Computed values

Crystal; Space group; System; Functional; Remark; Result; experiment
B2 RuAl; Pm-3m, No. 221; neutral V_Al center, Al-rich case, periodic cell with 32 atoms; r²SCAN; -; E_f 4.7 eV; -
NiFe; R-3m; (11-20) surface, 8.8 Å film; GGA-PBE; -; work function Φ 4.3 eV; -
M'-YTaO4; P2/c; -; HSEsol; -; calculated E_g 5.5 eV; optical gap 5.1 eV (at an unstated temperature, from absorption and luminescence, on a powder)
Ge3Si3N8; Cc; B substituting for Ge (site 1 of 3), 1 in 6; SCAN; -; "calculated widest gap in the density of states around E_F 3.665 eV; calculated energy of the lowest unoccupied state relative to the highest occupied state 0.000 eV"; -
krutaite (CuSe2); -; (0 0 1) facet, d_slab = 6.0 Å; DFT-LDA; -; work function Φ 5.4 eV; -
CuSnP2; I-42d, No. 122; -; GGA-PBE; -; "lattice parameter along the a axis 5.555 Å; c lattice constant 11.20 Å; crystallographic density D_x 4.691 g/cm³; nearest-neighbor distance averaged over all atoms 2.351 Å; shortest interatomic distance 2.281 Å"; -
Au2CuSn3; R-3c, No. 167; -; GGA-PBEsol; -; lowest optical-branch frequency at the BZ center (negative for an imaginary mode) 44.81 1/cm; -
ZnSnO3(0 0 1) slab; C2/m, No. 12; d_slab = 12.0 Å; HSE06@PBE; -; EA 6.1 eV; -
ThCu2Ge2; -; thin film exposing the (100) face, film thickness ~8 Å, plane indexed on the ordered lattice; GGA-PBEsol; -; work function Φ 4.1 eV; -
monoclinic GaAlO3; C2/m; (100) surface, 5.9 Å film; GGA-PBEsol; -; EA 4.0 eV; -
MoSeTe; -; two-dimensional crystal; GGA-PBEsol; doubtful; EA 4.1 eV; -
TiS(11-20) slab; P-6m2, No. 187; d_slab = 8.2 Å; GGA-PBE; -; work function Φ 3.7 eV; -
ordered BaZr0.5Ti0.5O3; Pmm2, No. 25; neutral O_i center, calculated in a cell of 40 atoms; GGA-PBEsol; -; greatest distance moved by any host atom 0.683 Å; -
rutile SnO2(0 0 1) slab; -; d_slab = 8.0 Å; revTPSS; doubtful: it includes the strain energy of another functional's geometry; E_surf 2.1 J m⁻²; -
ordered Hf0.75Zr0.25NbN2; P-6m2, No. 187; neutral V_N center (next to 3 Hf and 3 Nb), calculated in a cell of 32 atoms; r2SCAN+SOC; -; mean density of states in a window of roughly ±0.4 eV centred on E_F 0.368 states/eV per atom; -
NaCl-type SnSb(1 1 0) slab; -; d_slab = 12.9 Å; MACE-MPA-0 (machine-learned potential); -; E_surf 0.3 J m⁻²; -
Ta5VC6(1 0 0) slab; C2/m, No. 12; d_slab = 13.2 Å; GGA-PBE; -; mean density of states in a window of roughly ±0.2 eV centred on E_F 0.300 states/eV per atom; -
ordered LiTa0.5Nb0.5O3; R-3, No. 148; -; MACE-MPA-0+D3(BJ) (machine-learned potential); -; V/N 11 Å³/atom; -
NbWS4; Cm, No. 8; two-dimensional crystal, layer count 2; DFT-LDA; -; mean density of states in a window of roughly ±0.2 eV centred on E_F 0.472 states/eV per atom; -
6H-SiC; -; Al_Si center (site 1 of 3), on 1 of 24 sublattice sites; PET-OMat-S (machine-learned potential); -; substitutional energy 1.4 eV; -
FeCo(11-20) slab; P-6m2, No. 187; d_slab = 6.1 Å; GGA-PBEsol; doubtful; E_surf 3.8 J m⁻²; -
shandite-type Rh3Pb2Se2; -; S_Se center, on 1 of 8 sublattice sites; GGA-PBEsol; -; mean density of states in a window of roughly ±0.4 eV centred on E_F 0.483 states/eV per atom; -
ordered Hf0.5Zr0.5N(10-10) slab; R-3m, No. 166; d_slab = 3.7 Å; GGA-PBEsol; -; "nearest-neighbor distance averaged over all atoms 2.127 Å; film thickness (nucleus to nucleus) 3.843 Å; shortest interatomic distance 2.004 Å"; -
bronze-phase TiO2; -; -; GGA-PBEsol; -; "lattice parameter along the a axis 12.15 Å; b 3.726 Å; c lattice constant 6.525 Å; crystallographic density D_x 3.755 g/cm³; nearest-neighbor distance averaged over all atoms 1.848 Å; angle between the a and c axes of the conventional cell 107.0 deg"; a = 12.179, b = 3.741, c = 6.525 Å (powder, diffraction, on the paper's own axes), density 3.73 g/cm³ (TiO2(B), monoclinic)
ordered In0.4Ga0.4Al0.2As; Cm, No. 8; -; GGA-PBE; -; "crystallographic density D_x 4.944 g/cm³; nearest-neighbor distance averaged over all atoms 2.519 Å; lattice parameter along the a axis 13.88 Å; b 4.183 Å; c lattice constant 10.24 Å; angle between the a and c axes of the conventional cell 119.5 deg"; -
NbSSe; Pm, No. 6; -; r²SCAN; -; mean density of states in a window of roughly ±0.2 eV centred on E_F 0.713 states/eV per atom; -
YFe2Si2; I4/mmm, No. 139; In_Si center, on 1 of 10 sublattice sites; GGA-PBEsol; -; "mean density of states in a window of roughly ±0.4 eV centred on E_F 0.882 states/eV per atom; spin polarisation near the Fermi level -26.34 %; net spin magnetic moment per cell 3.715 Bohr magnetons; maximum site-projected spin moment 0.681 Bohr magnetons"; -
Mn3Fe4(0001) slab; R-3m, No. 166; d_slab = 11.2 Å; r²SCAN; doubtful: it includes the strain energy of another functional's geometry; E_surf 3.3 J m⁻²; -
TaV2 Laves phase; Fd-3m, No. 227; neutral v_Ta center, Ta-rich case, periodic cell with 24 atoms; PET-OMat-S (machine-learned potential); -; E_f 5.2 eV; -
wurtzite CdTe; P63mc; (10-10) surface, 15.7 Å film; DFT-LDA; -; calculated minimum vertical band gap 1.077 eV; CdTe (wurtzite, P63mc): band gap 1.53 eV (nanostructure, micro-photoluminescence)
3R-CaSi2; -; Ga_Si center, -1.2% biaxial strain in the (0001) plane, 1/32 doping; PET-OMat-S (machine-learned potential); -; substitutional energy 0.4 eV; -
beta-PbO; -; two-dimensional crystal, layer count 2; HSEsol; -; calculated E_g 3.2 eV; bulk PbO (orthorhombic, Pbcm): band gap 2.7 eV (indirect)